DFT results

Task: estimate the DFT (r2SCAN) result for NiAs-type CoAs.
Answer: net spin moment 0.00 μB/atom

Q: What does r2SCAN+rVV10 give for MgHfCl₆ [P3̄1c]?
A: The shear modulus of elasticity is 10 GPa and the Young's modulus is 26 GPa.

Q: What does r2SCAN+rVV10 give for Sc₄GeS₃ [I4/mmm] (remark: 99% if the elements aren't told apart)?
A: The Wulff area ratio A_{hkl}/A_total for the dominant form is 67 %.

Task: estimate the DFT (r2SCAN) result for TiTa₃N₆ [P2₁/m].
Answer: D_calc 10.62 g/cm3, energy above the lowest-energy combination of other phases 153 meV atom⁻¹, E_coh 6.98 eV/atom and DOS(EF) 0.13 per eV per atom

Task: estimate the DFT (r2SCAN) result for a Fᵢ center in Fe₅Ga [Cmmm].
Answer: single-atom fluorine binding energy in the host 0.12 eV, volume occupied by a single inserted F atom 15.7 Å³ and total magnetic moment of the cell with one extra F atom relative to the pristine cell 1.33 μ_B

Q: What does DFT (r2SCAN) give for W₂O₃(PO₄)₂ [Pnma]?
A: The equilibrium crystal shape (ECS) elongation is 1.28, the degree of flatness of the equilibrium particle shape is 1.138, the Wulff area ratio A_{hkl}/A_total for the dominant form is 38 %, the average surface energy γ_avg of the Wulff particle is 0.83 J/m2, the energy of formation for a particle 5 nanometres in size is -2.215 eV/atom and the sphericity (Wulff construction) is 0.84.

Q: What does r2SCAN+rVV10 give for Li₂PbGeS₄ [I4̄2m]?
A: The theoretical electronic band gap is 2.61 eV.
As measured, it has a band gap of 2.41 eV.

Task: estimate the DFT (r2SCAN) result for Sc4HfN5 [C2/m].
Answer: bulk elastic modulus 226 GPa